We ran GGA-PBEsol on a neutral O vacancy (V_{O}) (site 4 of 4) in Hf2TaNbO8 in Cmm2 (24-atom supercell, referenced to the pure elements) and found that its formation energy E_f is 5.8 eV.
When a Ni-for-Zn substitution (Ni_{Zn}) in MgCdZn2O4 in Amm2 (1 of 8 replaced) is calculated with GGA-PBEsol, the net spin magnetic moment per cell is 2.073 μ_B and the largest local magnetic moment (spin contribution) is 1.533 μ_B.
When the (010) surface of TaCo6Al5 in Cmmm (6.1 Å film) is calculated with GGA-PBEsol, the work function is 5.0 eV.
When Rb2Hg4ScAlTe8 in P222 is calculated with vdW-DF2, the E_form is -0.5 eV/atom.
We ran rev-vdW-DF2 on TaMo3Se6Te2 in P1 and found that its density of electronic states g(E) within roughly 0.4 eV on either side of the Fermi level is 0.381 states/eV per atom.
We ran HSE12 on Hf2FeCu (110) in P4/mmm (6.6 Å slab) (remark: doubtful: it includes the strain energy of another functional's geometry) and found that its E_surf is 1.9 J/m².
We ran WC on Y3Zn9Al2 in C2/m and found that its density of electronic states g(E) within roughly 0.4 eV on either side of the Fermi level is 0.462 states/eV per atom.
We ran GGA-PBEsol on WTaAs3 (001) in C2/m (8.0 Å slab) and found that its E_surf is 1.4 J/m².
When InS in R-3m is calculated with B3LYP, the calculated VBM–CBM gap is 2.0 eV. Measurements on InS (Pnnm) find a band gap of 1.9 eV (single crystal, 300 K, optical measurements).
When Ta3Mo (100) in Pmma (6.9 Å slab) is calculated with PET-OMat-S (machine-learned potential), the E_surf is 2.4 J/m².
When Li2HfCl6 in R-3 is calculated with vdW-DF2, the reciprocal of the direction-averaged inverse hole effective mass is 1.762 m_0.
When trirutile ZnTa2O6 is calculated with r²SCAN, the E_form is -2.8 eV/atom.
We ran GGA-PBEsol on a neutral Y-on-Sc antisite (Y_{Sc}) in Y2Sc2BBr5 in C2/m (30-atom supercell, referenced to the pure elements) and found that its formation energy E_f is -0.1 eV.
When the (010) surface of Cs2PbSn2Te4 in C2/m (8.8 Å film) is calculated with HSE, the E_vac − E_CBM is 3.3 eV.
When CrRh2 in Cmcm is calculated with MACE-MPA-0 (machine-learned potential), the shear modulus (VRH average) is 115.9 GPa, the aggregate Young's modulus Y (VRH) is 297.7 GPa, the Poisson's ratio (Hill) is 0.285, the polycrystalline longitudinal sound velocity is 6.001 km s⁻¹, the speed of sound (shear waves, polycrystal) is 3.292 km s⁻¹ and the Debye temperature (elastic) is 460.7 K.
When a Cd-for-Zn substitution (Cd_{Zn}) (4-fold site) in Ba3Zn4Si4 in C2/m (1 of 12 replaced) is calculated with HSE12s, the density of electronic states g(E) within roughly 0.4 eV on either side of the Fermi level is 0.244 states/eV per atom.